Calculated properties

SiSeS [P2$_{1}$/c]; r2SCAN+rVV10; cell volume per atom: 25.0 Å³ per atom
BiSbSe2S2 [Cmc21]; vdW-DF-cx; cell volume per atom: 25.2 Å³ per atom
CuSi2P3 [Cc]; DFT (r2SCAN); cell volume per atom: 17.8 Å³ per atom
RhTiCl7 [Pnnn]; r2SCAN+U; cell volume per atom: 27.1 Å³ per atom
Bi$_{2}$Ge$_{3}$Se$_{6}$ [P2$_{1}$/m]; r2SCAN+D4; cell volume per atom: 26.4 Å³ per atom
Ca$_{5}$Ge$_{2}$Te$_{2}$ [Cmce]; r2SCANh; cell volume per atom: 28.1 Å³ per atom
ScIn$_{2}$W$_{4}$N$_{6}$ [R-3m]; r2SCAN+rVV10; cell volume per atom: 12.0 Å³ per atom
TiMo2P [I-42m]; DFT (r2SCAN); cell volume per atom: 14.7 Å³ per atom
Zr$_{20}$SnSb$_{12}$N$_{3}$ [P-31m]; DFT (r2SCAN); cell volume per atom: 20.7 Å³ per atom
Ca2RuO6 [P42/mnm]; DFT (r2SCAN); cell volume per atom: 13.7 Å³ per atom
K$_{7}$AgBiTa$_{7}$O$_{24}$ [R3m]; r2SCANh; cell volume per atom: 12.8 Å³ per atom
Ca$_{3}$SbN [P6$_{3}$/mmc]; DFT (r2SCAN); cell volume per atom: 24.1 Å³ per atom; vs observed: Ca3SbN (Pm-3m): volume 22.87 Å³/atom (diffraction)
Cd$_{3}$I$_{5}$ [P-3m1]; r2SCAN+rVV10; cell volume per atom: 36.1 Å³ per atom
Ti2Mo2GeC3 [P63/mmc]; DFT (r2SCAN); cell volume per atom: 11.5 Å³ per atom
Ni$_{18}$ThO$_{20}$ [P4/nmm]; r2SCAN+U; cell volume per atom: 9.6 Å³ per atom
SrV$_{6}$O$_{15}$ [P1]; r2SCAN+U; cell volume per atom: 12.2 Å³ per atom
Ti$_{7}$Hg$_{3}$C$_{6}$ [P-3m1]; DFT (r2SCAN); cell volume per atom: 12.7 Å³ per atom
PbThCl$_{6}$ [P-31c]; r2SCAN+rVV10; cell volume per atom: 31.1 Å³ per atom
InGaN$_{2}$ [P-4m2]; HSEsol; cell volume per atom: 13.0 Å³ per atom
NiZnP [P4/nmm]; DFT (r2SCAN); cell volume per atom: 13.0 Å³ per atom
HgAl4 [R-3m]; DFT (r2SCAN); cell volume per atom: 17.8 Å³ per atom
In2SnO5 [Cmcm]; hybrid DFT (HSE06); cell volume per atom: 14.1 Å³ per atom
Bi$_{4}$Sb$_{2}$Te$_{3}$ [P-3m1]; r2SCAN+D4; cell volume per atom: 34.2 Å³ per atom
BiAs$_{3}$O$_{6}$ [P4$_{3}$32]; DFT (PBEsol); cell volume per atom: 16.5 Å³ per atom